AM05 predicts that ZrV9 (space group P-6m2) has an enthalpy of formation of 0.4 eV per atom.
r2SCAN gives Li2HOI (space group Pnma) an enthalpy of formation of -1.6 eV per atom.
PET-OMAD-S (machine-learned potential) predicts that CdScGe (space group P63mc) has an enthalpy of formation of -0.4 eV per atom.
PBEsol predicts that TiTaPt2Si4 (space group P2/m) (remark: doubtful: it includes the strain energy of another functional's geometry) has an enthalpy of formation of -0.6 eV per atom.
r2SCAN+rVV10 predicts that Ni2As2S3Se3 (space group R3) has an enthalpy of formation of -0.2 eV per atom.
PBEsol gives GaInSeTe (space group P4mm) an enthalpy of formation of -0.1 eV per atom.
PBE+U predicts that CrCdNa2F7 (space group Ima2) has an enthalpy of formation of -2.9 eV per atom.
PBEsol gives CuAu2 (space group P63/mmc) an enthalpy of formation of 0.0 eV per atom.
revPBE predicts that wurtzite GaN has an enthalpy of formation of -0.5 eV per atom. When it is measured, the formation enthalpy is -130 kJ/mol (a quantity whose measured values have been debated).
PBE gives Hf2Ba2O5S (space group I4/mmm) an enthalpy of formation of -3.0 eV per atom.
LDA gives Li3Zn2SbO6 (space group C2/m) an enthalpy of formation of -2.0 eV per atom.
MACE-MPA-0 (machine-learned potential) predicts that Ti2Li4SiGeO10 (space group P-4m2) has an enthalpy of formation of -2.7 eV per atom.
PBE gives Ta2AgLiO6 (space group R32) (remark: doubtful: it includes the strain energy of another functional's geometry) an enthalpy of formation of -2.3 eV per atom.
PBEsol+D3 predicts that Al2GaIn2P5 (space group R3m) (remark: doubtful: it includes the strain energy of another functional's geometry) has an enthalpy of formation of -0.4 eV per atom.
PET-MAD-S 1.6 (machine-learned potential) predicts that In2GaAs2Sb (space group P3m1) has an enthalpy of formation of -0.3 eV per atom.
r2SCAN gives TaHf2C2Si (space group P3m1) (remark: doubtful: it includes the strain energy of another functional's geometry) an enthalpy of formation of -0.9 eV per atom.
TPSS predicts that ZrSeTe (space group P-6m2) (remark: doubtful: it includes the strain energy of another functional's geometry) has an enthalpy of formation of -1.0 eV per atom.
PBE predicts that W3Hf2N5 (space group I4/mmm) has an enthalpy of formation of -0.6 eV per atom.
r2SCAN gives PbHgSTe (space group R3m) an enthalpy of formation of -0.3 eV per atom.
PBEsol gives elpasolite AlNaRb2F6 an enthalpy of formation of -3.2 eV per atom.
PBEsol gives Zn3Mg5S4Se4 (space group Cm) an enthalpy of formation of -1.1 eV per atom.
PBEsol gives Zn2CuMg3O6 (space group Cm) an enthalpy of formation of -1.9 eV per atom.
MACE-MPA-0 (machine-learned potential) gives InAlGa2N2As2 (space group P3m1) an enthalpy of formation of -0.1 eV per atom.
PBE+D3(BJ) gives Al4Se3Te3 (space group P2/m) an enthalpy of formation of -0.5 eV per atom.